Calculated properties

We ran SCAN+rVV10 on a neutral Rh-on-Ga antisite in Li2RhGa (F-43m) (32-atom cell, from the pure elements) (remark: doubtful: the cell isn't fully relaxed) and found that its formation enthalpy is 1.89 eV.
We ran HSE06 on Gd2S3-type Y2O3 (Pnma, no. 62) and found that its lattice parameter a is 5.955 Å, its lattice constant b is 3.306 Å, its length of lattice vector c is 12.94 Å, its theoretical density is 5.889 g/cm3, its average distance from each atom to its closest neighbor is 2.257 Å and its separation of the closest pair of atoms is 2.213 Å. In the lab, Y2O3 (cubic, Mn2O3 type, Ia-3) shows a density of 5.01 g/cm³ (X-ray cell dimensions).
We ran HSE06 on a neutral vacancy on the tellurium sublattice (site 2 of 4) in ZnIn5Te8 (C2, no. 5) (cell size N_atoms = 28) and found that its near-Fermi-level density of states (DOS, window half-width ≈ 0.4 eV) is 0.036 states/eV per atom.
When Ba2SrSb2 (P-3m1, no. 164) is calculated with r2SCAN, the lattice parameter a is 5.800 Å and the length of lattice vector c is 7.394 Å.
We ran r2SCAN on a silver-on-rhodium substitution in Hf3FeRh2 (P4/mmm, no. 123) (1/8 substitution) (remark: doubtful) and found that its substitution energy is 2.25 eV.
When TiHfTaSe6 (Cm, no. 8) is calculated with r2SCAN+D3(BJ)+SOC, the calculated electronic band gap is 0.00 eV.
We ran r2SCAN on Ti4SnN2O (Amm2, no. 38) and found that its lattice parameter a is 11.83 Å, its lattice constant b is 3.064 Å, its length of lattice vector c is 5.304 Å, its theoretical density is 6.121 g/cm3, its average distance from each atom to its closest neighbor is 2.204 Å and its mean nearest-neighbour (NN) distance of tin for a coordination number of 12 is 2.998 Å.
We ran PBEsol on Pt3ZnSb2 (Cmcm, no. 63) and found that its K0 is 138 GPa.
We ran PBEsol on LaNi3PtGa6 (Amm2) and found that its mean atomic volume is 15.3 Å³ per atom.
We ran r2SCAN+rVV10 on a scandium-on-platinum substitution in L12 FePt3 (16.7% Sc doping) (remark: not the ground state) and found that its near-Fermi-level density of states (DOS, window half-width ≈ 0.4 eV) is 0.600 states/eV per atom, its spin polarisation near the Fermi level is -35.70 %, its cell spin magnetic moment is 7.484 Bohr magnetons and its largest local spin magnetic moment μ_spin is 3.243 Bohr magnetons.
We ran r2SCAN on a (111)-oriented surface of Cu3Au-type PtCu3 (10.6 Å thin film) and found that its surface energy σ is 1.60 J/m^2.
We ran PBEsol on a (101)-oriented surface of Ni4Zn (I4/m, no. 87) (8.9 Å thin film) and found that its net spin moment is 0.34 Bohr magnetons per atom.
We ran r2SCAN on ordered Sn0.25Ge0.75Se0.75Te0.25 (Cm, no. 8) (remark: doubtful) and found that its directional harmonic mean hole mass ⟨1/mh*⟩⁻¹ is 0.253 m₀.
When CuAl2-type In2Cu is calculated with vdW-DF, the near-Fermi-level density of states (DOS, window half-width ≈ 0.4 eV) is 0.426 states/eV per atom.
We ran LDA on ordered Mg0.5Hg0.5Se (Cm, no. 8) (remark: doubtful: it includes the strain energy of another functional's geometry) and found that its E_form is -0.69 eV/atom.
We ran r2SCAN on a neutral vacancy on the oxygen sublattice (site 1 of 4) in LuWO4Cl (P-1, no. 2) (cell size N_atoms = 28) (remark: doubtful) and found that its calculated width of the largest electronic gap close to EF is 1.691 eV.
When a neutral Co-on-In antisite in Y3Co3In (Cmcm) (42-atom cell, from the pure elements) is calculated with PBEsol, the formation enthalpy is 1.17 eV.
When a (11-20)-oriented surface of ordered In0.5Al0.5Te (R3m, no. 160) (10.1 Å thin film) is calculated with r2SCAN, the average distance from each atom to its closest neighbor is 2.758 Å, the vertical distance between the film's topmost and bottommost nuclei is 9.066 Å and the separation of the closest pair of atoms is 2.615 Å.
We ran r2SCAN+SOC on ordered Hf0.25Zr0.125Ti0.625N (R3m, no. 160) (remark: doubtful: it includes the strain energy of another functional's geometry) and found that its E_form is -1.89 eV/atom.
We ran vdW-DF-cx on YIrSi (Pnma) and found that its near-Fermi-level density of states (DOS, window half-width ≈ 0.4 eV) is 0.441 states/eV per atom.
We ran r2SCAN on N substituting for O (site 1 of 2) in CsK2YbP2O8 (P-3m1) (1 in 16) and found that its lattice parameter a is 5.607 Å, its length of lattice vector c is 7.982 Å, its avg. dopant–NN distance is 1.607 Å and its relative change in volume per atom is 0.836 %.
When Co2CuAl3 (P4/mmm) is calculated with r2SCAN (remark: without LO-TO splitting), the highest Γ-point phonon frequency is 395 cm-1.
We ran r2SCAN+rVV10 on the (010) surface of Sr2ScSbO6 (P21/c) (11.4 Å film) and found that its surface energy σ is 1.71 J/m^2.
When a neutral vacancy on the carbon sublattice (next to 3 Ta and 3 Ti) in Ta3Ti2C5 (R-3m, no. 166) (supercell size: 40 atoms, reference: pure elements) is calculated with HSE06 (remark: doubtful: it includes the strain energy of another functional's geometry), the formation enthalpy is 0.87 eV.
We ran HSE06 on Cd3ZnTeSe3 (Cm) and found that its calculated electronic band gap is 1.66 eV.
We ran r2SCAN on a neutral vacancy on the platinum sublattice in RhPtAl2 (Cmmm, no. 65) (supercell size: 32 atoms, reference: pure elements) and found that its formation enthalpy is 1.74 eV.
We ran PBEsol on a (11-20) surface slab of PtNiO2 (roughly 7 angstroms thick, using the ordered phase's crystallographic axes, outermost nickel atoms replaced by mercury) and found that its work function φ is 4.44 eV.
We ran WC on a (110)-oriented surface of TaPt (P4/nmm, no. 129) (14.2 Å thin film) (remark: doubtful) and found that its near-Fermi-level density of states (DOS, window half-width ≈ 0.2 eV) is 0.648 states/eV per atom.
When neutral antisite gold on the zinc sublattice in Mg3Au2Zn2 (Cmmm, no. 65) (cell size N_atoms = 28) is calculated with rev-vdW-DF2 (remark: doubtful), the near-Fermi-level density of states (DOS, window half-width ≈ 0.4 eV) is 0.261 states/eV per atom.
When Zn2PBr (P-4m2, no. 115) is calculated with DD-RSH-CAM, the calculated width of the largest electronic gap close to EF is 2.818 eV and the calculated HOMO-LUMO gap is 2.818 eV.
We ran PBEsol on the (001) surface of Fe (Fm-3m) (3.4 Å film) and found that its near-Fermi-level density of states (DOS, window half-width ≈ 0.2 eV) is 0.878 states/eV per atom and its spin polarisation near the Fermi level is -39.73 %.
When FeAg3C6N6 (P-31m) is calculated with PBEsol, the lattice parameter a is 6.729 Å and the length of lattice vector c is 7.303 Å. Experiment gives it a = 7.028, c = 7.255 Å (295 K, powder X-ray diffraction).